orthorhombic PtCoNi₆ (Pmm2) / DFT-PBEsol / density ρ: 11.37 g/cm³ / average nearest-neighbour interatomic distance: 2.451 angstrom / lattice parameter a: 4.074 angstrom / cell length b: 5.024 angstrom / lattice constant c: 4.327 angstrom / average distance from the Pt site to its 12 nearest neighbors: 2.524 angstrom
monoclinic Pb₃Hg₃SeTe₅ (Cm) / DFT-PBEsol / density ρ: 7.787 g/cm³ / average nearest-neighbour interatomic distance: 2.846 angstrom / lattice parameter a: 17.00 angstrom / cell length b: 4.551 angstrom / lattice constant c: 11.14 angstrom / angle between the a and c axes of the conventional cell: 106.1 degrees
monoclinic RePt₃S₈ (C2/m) / rVV10 / density ρ: 7.397 g/cm³ / average nearest-neighbour interatomic distance: 2.429 angstrom / lattice parameter a: 12.03 angstrom / cell length b: 3.586 angstrom / lattice constant c: 12.04 angstrom / angle between the a and c axes of the conventional cell: 117.4 degrees
orthorhombic Hf₂NiSi₃ (Fmmm) / DFT-r2SCAN / density ρ: 9.032 g/cm³ / average nearest-neighbour interatomic distance: 2.372 angstrom / lattice parameter a: 7.235 angstrom / cell length b: 7.660 angstrom / lattice constant c: 13.27 angstrom / average distance from the Hf site to its 12 nearest neighbors: 2.858 angstrom
cubic Nb₇Ru (Im3̄m), +4.5% uniaxial strain along [001] / DFT-r2SCAN / density ρ: 8.872 g/cm³ / average nearest-neighbour interatomic distance: 2.839 angstrom / minimum distance from Ru to its nearest neighbors: 2.839 angstrom / maximum first-shell bond length around ruthenium: 2.839 angstrom / mean transverse strain ε_trans: -1.262 %
tetragonal CaTl₂Po₄ (I4/mmm) / DFT-r2SCAN / density ρ: 8.266 g/cm³ / average nearest-neighbour interatomic distance: 3.318 angstrom / lattice parameter a: 8.869 angstrom / lattice constant c: 6.563 angstrom / average distance from the Tl site to its 4 nearest neighbors: 3.410 angstrom
orthorhombic ZrTiMo₂Si₂ (Pmn2₁) / DFT-r2SCAN / density ρ: 6.690 g/cm³ / average nearest-neighbour interatomic distance: 2.561 angstrom / lattice parameter a: 3.437 angstrom / cell length b: 6.873 angstrom / lattice constant c: 8.136 angstrom / average distance from the Ti site to its 9 nearest neighbors: 2.829 angstrom
monoclinic Ba₃Sr₂CdO₆ (C2) / DFT-HSE06 / density ρ: 5.907 g/cm³ / average nearest-neighbour interatomic distance: 2.466 angstrom / lattice parameter a: 6.444 angstrom / cell length b: 11.41 angstrom / lattice constant c: 6.377 angstrom / angle between the a and c axes of the conventional cell: 107.4 degrees
tetragonal SrRu₂Pb₂ (I4/mmm) / DFT-r2SCAN / density ρ: 9.577 g/cm³ / average nearest-neighbour interatomic distance: 2.848 angstrom / lattice parameter a: 4.655 angstrom / lattice constant c: 11.27 angstrom / average distance from the Pb site to its 4 nearest neighbors: 2.651 angstrom
tetragonal Ti₃Ru₅ (P4/mmm) / DFT-r2SCAN / density ρ: 9.410 g/cm³ / average nearest-neighbour interatomic distance: 2.598 angstrom / lattice parameter a: 3.042 angstrom / lattice constant c: 12.38 angstrom / average distance from the Ru site to its 14 nearest neighbors: 2.834 angstrom
Ga6AlP6Sb (R3m) / DFT-r2SCAN / density ρ: 4.173 g/cm³ / average nearest-neighbour interatomic distance: 2.375 angstrom / lattice parameter a: 3.924 angstrom / lattice constant c: 67.42 angstrom / average distance from the P site to its 4 nearest neighbors: 2.383 angstrom
tetragonal SrBaBi (I4/mmm) / DFT-r2SCAN / density ρ: 5.792 g/cm³ / average nearest-neighbour interatomic distance: 3.467 angstrom / lattice parameter a: 5.154 angstrom / lattice constant c: 18.73 angstrom / average distance from the Bi site to its 9 nearest neighbors: 3.660 angstrom
hexagonal LiSe (P6₃/mmc) / DFT-PBEsol / density ρ: 3.809 g/cm³ / average nearest-neighbour interatomic distance: 2.577 angstrom / lattice parameter a: 4.155 angstrom / lattice constant c: 10.02 angstrom / mean first-shell distance ⟨R⟩ for the Se site: 2.448 angstrom
cubic Mo₆SnPb (Pm3̄), +0.75% biaxial strain in the (001) plane / DFT-r2SCAN / density ρ: 10.99 g/cm³ / average nearest-neighbour interatomic distance: 2.613 angstrom / minimum distance from Sn to its nearest neighbors: 2.852 angstrom / maximum first-shell bond length around tin: 2.876 angstrom / strain perpendicular to the (001) plane: -0.514 %
orthorhombic NbW (Cmmm) / DFT-r2SCAN / density ρ: 13.70 g/cm³ / average nearest-neighbour interatomic distance: 2.783 angstrom
orthorhombic La₂OsIrSi₄ (Amm2) / DFT-PBEsol / density ρ: 8.590 g/cm³ / average nearest-neighbour interatomic distance: 2.580 angstrom / lattice parameter a: 4.118 angstrom / cell length b: 4.232 angstrom / lattice constant c: 17.14 angstrom / average distance from the Ir site to its 4 nearest neighbors: 2.395 angstrom
tetragonal Zn₂HfSe₄ (I4̄2m) / DFT-PBEsol / density ρ: 5.881 g/cm³ / average nearest-neighbour interatomic distance: 2.465 angstrom / lattice parameter a: 5.611 angstrom / lattice constant c: 11.21 angstrom / average distance from the Hf site to its 4 nearest neighbors: 2.514 angstrom
BaCuSnF6 (C2) / DFT-r2SCAN / density ρ: 4.444 g/cm³ / average nearest-neighbour interatomic distance: 2.060 angstrom / lattice parameter a: 5.883 angstrom / cell length b: 10.60 angstrom / lattice constant c: 5.200 angstrom / angle between the a and c axes of the conventional cell: 91.49 degrees
tetragonal Ag₅NO₄Se (P4/nmm) / DFT-r2SCAN / density ρ: 7.146 g/cm³ / average nearest-neighbour interatomic distance: 1.951 angstrom / lattice parameter a: 6.740 angstrom / lattice constant c: 7.123 angstrom / average distance from the N site to its 4 nearest neighbors: 1.391 angstrom
LiLuNiSi (F-43m) / DFT-r2SCAN / density ρ: 7.902 g/cm³ / average nearest-neighbour interatomic distance: 2.637 angstrom / lattice parameter a: 6.090 angstrom / average distance from the Lu site to its 8 nearest neighbors: 2.637 angstrom
monoclinic Y₃GaSe₂ (C2/m) / DFT-r2SCAN / density ρ: 5.514 g/cm³ / average nearest-neighbour interatomic distance: 2.883 angstrom / lattice parameter a: 7.108 angstrom / cell length b: 12.31 angstrom / lattice constant c: 7.204 angstrom / angle between the a and c axes of the conventional cell: 109.1 degrees
tetragonal CoPtCuAl₆ (P4mm) / DFT-r2SCAN / density ρ: 5.524 g/cm³ / average nearest-neighbour interatomic distance: 2.481 angstrom / lattice parameter a: 4.171 angstrom / lattice constant c: 8.286 angstrom / average distance from the Co site to its 10 nearest neighbors: 2.509 angstrom
orthorhombic Pt₂Ni₃ (Immm) / DFT-PBEsol / density ρ: 15.19 g/cm³ / average nearest-neighbour interatomic distance: 2.544 angstrom / lattice parameter a: 2.656 angstrom / cell length b: 3.560 angstrom / lattice constant c: 13.09 angstrom / average distance from the Pt site to its 12 nearest neighbors: 2.605 angstrom
rhombohedral Sc₂AsSb (R3̄m) / DFT-r2SCAN / density ρ: 5.184 g/cm³ / average nearest-neighbour interatomic distance: 2.804 angstrom / lattice parameter a: 3.997 angstrom / lattice constant c: 19.91 angstrom / average distance from the Sc site to its 6 nearest neighbors: 2.844 angstrom
tetragonal strontium squarate (SrC₄O₄) (I4₁/amd) / DFT-HSE06 / density ρ: 2.418 g/cm³ / average nearest-neighbour interatomic distance: 1.386 angstrom / lattice parameter a: 7.278 angstrom / lattice constant c: 10.35 angstrom / average distance from the Sr site to its 4 nearest neighbors: 2.532 angstrom [lab value: a = 7.21, c = 10.338 Å (SrADC type, tetragonal, 300 K, X-ray diffraction)]
trigonal Pt₂Ni₃Ge₄ (P3m1) / DFT-r2SCAN / density ρ: 10.75 g/cm³ / average nearest-neighbour interatomic distance: 2.437 angstrom / lattice parameter a: 3.851 angstrom / lattice constant c: 10.30 angstrom / mean first-shell distance ⟨R⟩ for the Ge site: 2.541 angstrom
Ti3C (Cmcm) / DFT-r2SCAN / density ρ: 4.826 g/cm³ / average nearest-neighbour interatomic distance: 2.238 angstrom / lattice parameter a: 3.057 angstrom / cell length b: 9.780 angstrom / lattice constant c: 7.164 angstrom / mean first-shell distance ⟨R⟩ for the Ti site: 2.715 angstrom
cubic YbPd₂ (Fd3̄m) / DFT-r2SCAN / density ρ: 11.82 g/cm³
hexagonal YbPtAs (P6̄2m), at 6 GPa / DFT-r2SCAN / density ρ: 13.79 g/cm³ / average nearest-neighbour interatomic distance: 2.654 angstrom / average distance from the Pt site to its 12 nearest neighbors: 2.916 angstrom
orthorhombic Pb₂Hg₂S₃Te (Amm2) / DFT-HSE06 / density ρ: 6.891 g/cm³ / average nearest-neighbour interatomic distance: 2.682 angstrom / lattice parameter a: 4.296 angstrom / cell length b: 10.11 angstrom / lattice constant c: 11.54 angstrom / average distance from the Hg site to its 4 nearest neighbors: 2.760 angstrom
orthorhombic Y₂Pt₁₀In₃Ga (Amm2) / DFT-r2SCAN / density ρ: 15.41 g/cm³ / average nearest-neighbour interatomic distance: 2.776 angstrom / lattice parameter a: 5.898 angstrom / cell length b: 5.903 angstrom / lattice constant c: 15.74 angstrom / average distance from the In site to its 12 nearest neighbors: 2.853 angstrom
Ni3Co2 (C2/c) / DFT-r2SCAN / density ρ: 9.216 g/cm³ / average nearest-neighbour interatomic distance: 2.444 angstrom / lattice parameter a: 8.376 angstrom / cell length b: 4.305 angstrom / lattice constant c: 6.344 angstrom / angle between the a and c axes of the conventional cell: 112.1 degrees [lab value: Co0.4Ni0.6 (alloy, Fm-3m): density = 9 g/cm³ (film, electrodeposited)]